Computed values

PBEsol gives Ta4Mo3PtC2N4 (space group P-6m2) an energy of formation of -0.77 eV/atom.
r2SCAN+rVV10 gives Cs2RbPd3In5 (space group P-6m2) a shear modulus of 6 GPa and a Young's modulus of 16 GPa.
r²SCAN gives GdHfTaO6 (space group Pna21) (elements: metals) an energy of the cheapest swap of two unlike atoms of 0.23 eV.
r²SCAN predicts that WMo (space group Cmmm) has an energy of formation of 0.00 eV/atom.
r²SCAN gives the (1-21) surface of Mg11CdSb6N18 (space group P1) a surface energy of 1.50 J/m2.
r²SCAN gives YTiSiH (space group P4/nmm) (remark: the magnetic order is undecided) a largest atomic moment of 0.66 μB, a magnetisation of 0.00 T, a size of the spin polarisation at Fermi level of 0.00 % and a lead of parallel spins over the best other order of -1.3 meV per magnetic atom.
r²SCAN gives MgSb2O6 (space group P42/mnm) an energy of formation of -1.95 eV/atom. In the lab, MgSb2O6 (P42/mnm) shows a formation enthalpy of -1733 kJ/mol (at 298 K, from the Gibbs energy and entropy).
HSE06 gives Li2ZnMn3O8 (space group P213) a calculated least direct gap of 3.66 eV.
r2SCAN+rVV10 gives In3Se4 (space group R-3m) a shear modulus of 20 GPa and a Young's modulus of 52 GPa.
r2SCAN+rVV10 gives the (10-10) surface of Ag3InF6 (space group P-31c) (remark: a learned potential puts a cut that couldn't be used 0.19 J/m² lower) a semilocal ionisation energy of 6.65 eV and a semilocal electron affinity of 5.50 eV.
HSE06 gives Bi2CoIrSe2 (space group P21) a calculated band gap of 0.87 eV.
r²SCAN predicts that Y3Mg50Zr (space group P3m1) (remark: the magnetic order is undecided) has a net moment of 0.00 μB/atom.
HSE06 gives Ga7BN8 (space group Cm) a calculated band gap with spin-orbit coupling of 3.41 eV, a density of 5.99 g/cm³ and an energy above competing phases of 141 meV/atom.
r2SCAN+rVV10 predicts that AgGa15O16F16 (space group C2) (no spin) has a volume of 10.7 Å³/atom.
r²SCAN predicts that spinel V3O4 has a bulk modulus of 201 GPa.
r²SCAN gives the (112) surface of ZrAg3 (space group I4/mmm) a work function of 4.30 eV.
r2SCAN (on a learned potential's structures, which DFT didn't relax again where its forces were small, with any size correction from that potential's own relaxations) gives bismuth tantalate (space group Pnna) (remark: here with no correction for the supercell's size) a migration barrier for O by vacancies in all three directions of 0.87 eV.
r2SCAN+rVV10 gives PbSnNb2S4 (space group R-3m) an energy of formation of -1.01 eV/atom.
HSE06 gives Al2GeSe (space group Pna21) a net moment of 0.00 μB/atom.
r²SCAN predicts that CaTh4Ge5 (space group I4/m) has a mean energy of a set of vacancies of 1.44 eV.
PBEsol gives YBC (space group Cmcm) a mean surface energy of the equilibrium shape of 1.25 J/m², a share of the equilibrium shape on its main form of face of 77 %, a flatness of the equilibrium shape of 1.08, an elongation of the equilibrium shape of 1.43, a sphericity of the equilibrium shape of 0.87 and a formation energy of a 5 nm particle of -0.340 eV per atom.
r²SCAN predicts that the (100) surface of ScAlF6 (space group Fm-3m) has an ionization energy of 10.34 eV.
r²SCAN gives Ir3AuSn4 (space group P21/c) a net moment of 0.00 μB/atom.
HSE06 predicts that α-tin(II) sulfide has a calculated least direct gap of 1.36 eV and a calculated band gap with spin-orbit coupling of 1.14 eV. Experiment gives it a smallest direct gap of 1.3 eV (orthorhombic) and a band gap of 1.05 eV (alpha-SnS, orthorhombic Pnma).
LDA against the same structure relaxed again predicts that rock-salt scandium monosulfide (compare: structure) has an energy in LDA above the lower structure in its try's report of 19 meV per atom.
r²SCAN gives ZnPtO2 (space group P42/mmc) a shear modulus of 35 GPa and a Young's modulus of 98 GPa.
r²SCAN gives Hf7B10N2 (space group P-3m1) (remark: the magnetic order is undecided) a net moment of 0.02 μB/atom.
PET-MAD corrected by r2SCAN, by classical dynamics predicts that YCu3S3 (space group R-3) (element: Cu, temperature: 600, vacancies: 0) (remark: from a line fitted to a curved Arrhenius plot, from simulated cells that differ widely) has an activation energy of Cu's diffusion in the perfect crystal, in dynamics under a potential corrected by DFT of 0.86 eV.
r2SCAN+rVV10 predicts that ZnIn2SnN4 (space group Pmn21) has an energy of formation of -0.14 eV/atom.
PBEsol gives the (101) surface of titanium diboride (space group I41/amd) a work function of 3.28 eV. In experiments on TiB2 (P6/mmm), the work function is 4.19 eV.
r2SCAN+rVV10 predicts that BaCu2SnSe4 (space group Ama2) has a net moment of 0.00 μB/atom.
r²SCAN predicts that HgZnSi2As4 (space group I-4) has a binding energy of a hydrogen-like donor of 3.9 meV, an orbital radius of a hydrogen-like donor of 115.5 Å and a static permittivity that screens a point charge of 15.8.